[PBE0@PBE] WSSe (#160), nanosheet, 2 layers thick (remark: doubtful): E_vac − E_VBM = 4.91 eV
[r2SCAN+D3(BJ)] NaLiNb2O6 (#146): volume per atom = 11.3 Å³ per atom
[HSE06] BiIn2SbTe6 (#8), nanosheet, layer count 1 (remark: doubtful: the step to a band edge, which was taken from another method's bands, may not hold here): E_vac − E_CBM = 5.06 eV
[r2SCAN] InGa2AlSb4 (#25), Ge-for-Sb substitution (GeSb) (next to 2 Ga and 2 In), with 6.25% germanium: lattice constant a = 4.397 Å, b lattice parameter = 4.371 Å, c = 12.52 Å, average bond length at the dopant site (4 nearest neighbors) = 2.556 Å, volumetric strain based on volume per atom = -1.387 %
[PBEsol] BC8 Sn, (110) slab, H-passivated thin film, t = 11.2 Å: N(E) within ~0.2 eV of E_F = 0.069 states/eV per atom
[r2SCAN] NbW2 (#69), (100) slab, 4.8 Å slab: N(E) within ~0.2 eV of E_F = 1.271 states/eV per atom
[PBEsol] ZrOs2 (P63/mmc), (10-10) surface, 4.5 Å film: E_vac − E_F = 4.01 eV
[HSE06] CuGaSTe (R3m), (11-20) surface, 7.9 Å film: theoretical energy gap = 1.61 eV
[PBEsol] LaNi2SiGe (#107), (110) slab, 8.2 Å slab: E_vac − E_F = 3.87 eV
[rev-vdW-DF2] HfNbCN (#160), neutral vacant Hf site (VHf), 28-atom supercell: N(E) within ~0.4 eV of E_F = 0.268 states/eV per atom
[PBE+D3] PbSi5C6 (#156), neutral vacant C site (VC) (site 5 of 6), 36-atom supercell (remark: doubtful): total spin magnetic moment of the cell = 0.253 μ_B, maximum local spin moment = 0.062 μ_B
[RPBE] ferroelectric LiTaO3 (R3c): volume per atom = 11.2 Å³ per atom; vs observed: volume 10.57 Å³/atom (293 K, diffraction)